Calculated properties

Crystal, Space group, Case, Theory, Remark, Result, measured
monoclinic SnGe₂Si₃N₈, C2/m, +2.4% uniaxial strain along [100], HSE06@PBE, -, calculated band gap 2.3 eV, -
rhombohedral RuZrPb₂O₆, R3m, -, SevenNet-0 (machine-learned potential), -, lowest optical phonon at the zone centre (negative if imaginary) -105.4 cm⁻¹, -
cubic LaCoO3, Pm-3m, at 5 GPa, WC, doubtful, largest spin moment on one atom 1.347 μB, -
cubic In₅CuO₈, F-43m, -, MACE-MPA-0 (machine-learned potential), -, shear modulus (Hill average) 42.82 GPa; Young's modulus (Hill average) 113.7 GPa; elastic constant C11 153.1 GPa; elastic constant C12 88.80 GPa; elastic constant C44 51.86 GPa; Poisson's ratio (Hill average) 0.328, -
cubic ZrBaO₃, Pm-3m, -, GLLB-SC, -, calculated band gap 6.1 eV, "band gap = 5.0 eV (perovskite, powder, optical spectroscopy)"
triclinic MoVTaO₈, P1, P1 order with 80% unlike pairs, DFT (r2SCAN), "doubtful: the cells may differ in a second way, such as a distortion that only some of them made, so their differences needn't come from the stated change", energy relative to the Cm order -0.886 meV/atom, -
YSeH, P-6m2, +2.4% uniaxial strain along [11-20], DFT (LDA), -, "energy relative to the unstrained cell 4.567 meV/atom; uniaxial stress, positive in tension 3.914 GPa", -
cubic SnK₂Cl₆, Fm-3m, at 1 GPa, LDA (VWN), -, mean electron effective mass 0.38 electron masses, -
monoclinic Cu₂NiPt, Cm, -, DFT-PBEsol, -, density of states within about 0.2 eV of the Fermi level 0.909 states/eV per atom; mean Fermi velocity 2.692 10⁵ m/s; largest spin moment on one atom 0.170 μB, -
trigonal ordered Cd₀.₅Zn₀.₅Te, P3m1, -, DFT (LDA), -, calculated band gap 0.5 eV, -
HfZrCN, P2/m, started as P2/m (form 1), DFT-PBEsol, -, density of states within about 0.2 eV of the Fermi level 0.252 states/eV per atom, -
rhombohedral Al, R-3m, -, PBEsol+SOC, -, density of states within about 0.4 eV of the Fermi level 0.241 states/eV per atom, -
Bi3AsSeSTe4, -, sheet, PBE+D3, doubtful, electron affinity 4.4 eV, -
CuAu-ordered Ga2AsP, P-4m2, -, PBE+D3(BJ), -, calculated band gap 1.0 eV, "Ga2AsP (alloy, F-43m): band gap = 2.0 eV (300 K)"
SrFeNO2, P4/mmm, "+2% biaxial strain in the (001) plane, other dimensions held", DFT-PBE, -, net magnetic moment 0.4 μB per atom, -
RuCoNiSi6, P3m1, -, DFT-PBE, doubtful: it includes the strain energy of another functional's geometry, formation energy -0.4 eV per atom, -
TaNbMoP3, P3m1, +1% biaxial strain in the (0001) plane, PET-MAD-S 1.6 (machine-learned potential), -, volume 16 Å³ per atom, -
rhombohedral GaTiO₃, R3c, -, DFT (r2SCAN), -, calculated band gap 0.0 eV, -
TiVSi2, Pmmm, -, PET-MAD-S 1.6 (machine-learned potential), -, bulk modulus 148 GPa, -
rhombohedral AlInPAs, R3m, +2% biaxial strain in the (10-10) plane, PET-MAD-S 1.6 (machine-learned potential), -, volume 25 Å³ per atom, -
rhombohedral FeLaO₃, -, -, DFT-PBEsol, doubtful, calculated smallest direct gap 0.441 eV, -
ordered WSe₁.₅S₀.₅, -, free-standing 2D crystal, DFT-PBE, doubtful, mean electron effective mass 0.46 electron masses, -
trigonal GaB₅N₄P₂, P3m1, -, PBE+D3(BJ), -, volume 11 Å³ per atom, -
AgZrS2, R3m, -, DFT (r2SCAN), -, volume 19 Å³ per atom, -
MnP-type PdSi, -, +1.6% biaxial strain in the (010) plane, DFT-PBE, -, density of states within about 0.2 eV of the Fermi level 0.282 states/eV per atom, -
W4S7Se, P3m1, +0.8% biaxial strain in the (0001) plane, PBE+D3(BJ), -, lowest optical phonon at the zone centre (negative if imaginary) 19.29 cm⁻¹, -
tetragonal ordered Ga₀.₇₅In₀.₂₅N, I4/mmm, -, DFT-PBEsol, -, bulk modulus 211 GPa, -
hexagonal Cu₅Li, P6/mmm, -, DFT (LDA), -, density of states within about 0.2 eV of the Fermi level 0.296 states/eV per atom, -
triclinic NbLi₄KO₅, P-1, +3% biaxial strain in the (001) plane, DFT-PBEsol, doubtful, hole mass (harmonic mean over directions) 3.008 m_e, -
ThSb2, P4/nmm, +1.5% biaxial strain in the (110) plane, DFT (r2SCAN), -, volume 31 Å³ per atom, unstrained ThSb2 (P4/nmm): volume = 28.97 Å³/atom (diffraction)
monoclinic Ti₂ZrO₆, C2, -, DFT-PBEsol, -, volume 21 Å³ per atom, -
α-quartz GeO2, P3221, at 1.5 GPa, AM05, -, volume 13 Å³ per atom, "GeO2 (P3121) at ambient pressure: volume = 13.54 Å³/atom (298 K, diffraction)"